First-principles data

Formula; Space group; Case; Method; Result; measured
Ba2ZrTiO6; P4/mmm; -2.4% biaxial strain parallel to (110); LDA; theoretical E_g 2.09 eV; unstrained Ba2ZrTiO6 (alloy, Pm-3m): band gap = 3.3 eV (diffuse reflectance)
PbSb2Te4; -; sheet; PBEsol; VBM depth below vacuum 5.06 eV; -